DFT results

tetragonal NaLaZr$_2$O$_6$ (P4/mmm) was studied in DFT (PBEsol), where its bulk modulus equals 168 GPa. tetragonal NbAs (I4$_1$md) was studied in RPBE, where its bulk modulus equals 154 GPa. When it is measured, the bulk modulus is 180 GPa (tetragonal, high-pressure XRD). tetragonal HfRuN$_2$ (P4/mmm) was studied in PET-OMat-S (machine-learned potential), where its bulk modulus equals 262 GPa. Within Stillinger-Weber (force field), tetragonal ordered Cd$_{0.5}$Hg$_{0.5}$S (P$\bar{4}$m2) (using the CdHgSe$_2$ cell parameters) is found to have a bulk modulus of 46 GPa. Ru (Fm-3m) was studied in DFT (PBE), where its bulk modulus equals 311 GPa. Experimentally, Ru (hcp, P63/mmc) has a bulk modulus of 348 GPa (powder, 300 K, diamond-anvil cell x-ray diffraction). tetragonal RuCoNi (I4mm) was studied in SevenNet-l3i5 (machine-learned potential), where its bulk modulus equals 241 GPa. rhombohedral Li$_2$VNbO$_6$ (R3) was studied in PET-OMat-S (machine-learned potential), where its bulk modulus equals 98 GPa. rhombohedral Ca$_2$LaFeO$_6$ (R$\bar{3}$) was studied in PET-OMat-S (machine-learned potential), where its bulk modulus equals 103 GPa. rhombohedral Y$_3$GaN$_4$ (R$\bar{3}$m) was studied in SevenNet-0 (machine-learned potential), where its bulk modulus equals 156 GPa. Within DFT (PBEsol), monoclinic ordered InP$_{0.75}$Sb$_{0.25}$ (Cm) is found to have a bulk modulus of 59 GPa. hcp Cu (P63/mmc) was studied in BLYP, where its bulk modulus equals 123 GPa. Measurements on Cu (phase not stated) find a bulk modulus of 138.5 GPa (160 K, isothermal). Within SevenNet-0 (machine-learned potential), Cu2InAlO4 (C2/m) is found to have a bulk modulus of 140 GPa. Within GFN1-xTB (tight binding), orthorhombic TiVC$_2$ (Imma) is found to have a bulk modulus of 247 GPa. trigonal HgCd$_2$S$_2$Se (P3m1) was studied in DFT (PBE), where its bulk modulus equals 49 GPa. orthorhombic MgZn$_2$Se$_3$ (Imm2) was studied in MACE-MPA-0 (machine-learned potential), where its bulk modulus equals 52 GPa. Within PET-MAD-S 1.6 (machine-learned potential), Ga4InP4As (R3m) is found to have a bulk modulus of 72 GPa.